Calculated properties

We ran r2SCAN meta-GGA on MoRu3Si4 (space group R3) and found that its crystallographic density Dx is 7.99 g/cm3, its energy above the convex hull of competing phases is 62 meV atom⁻¹, its atomization energy per atom is 5.93 eV atom⁻¹ and its density of states at the Fermi level is 0.64 per eV per atom.

When S5V3 (space group C2/m) is calculated with r2SCAN meta-GGA, the modulus of elasticity in shear is 30 GPa and the Young's modulus E is 72 GPa.

When O4Pd3Sr (space group Pm-3n) is calculated with HSE06 hybrid DFT, the theoretical energy gap is 0.3 eV. When it is measured, the band gap is 0.22 eV (cubic NaPt3O4-type, ceramic, transport measurements).

We ran r2SCAN meta-GGA on the (111) surface of NiCuBe2 (space group Fm-3m) (no spin) and found that its work function Φ is 4.5 eV.

We ran r²SCAN+rVV10 on CsH3Sn (space group R3m) and found that its ΔEf is -0.1 eV atom⁻¹.

We ran r2SCAN meta-GGA on BaF48Ga6K8Mg16 (space group Fm-3m) and found that its ΔEf is -3.4 eV atom⁻¹.

When AuCs2 (space group I4/mmm) is calculated with r²SCAN+rVV10, the cell volume per atom is 56 Å³ per atom.

We ran r2SCAN meta-GGA on AlLiN8Si3W2 (space group Pmma) and found that its cell volume per atom is 10 Å³ per atom.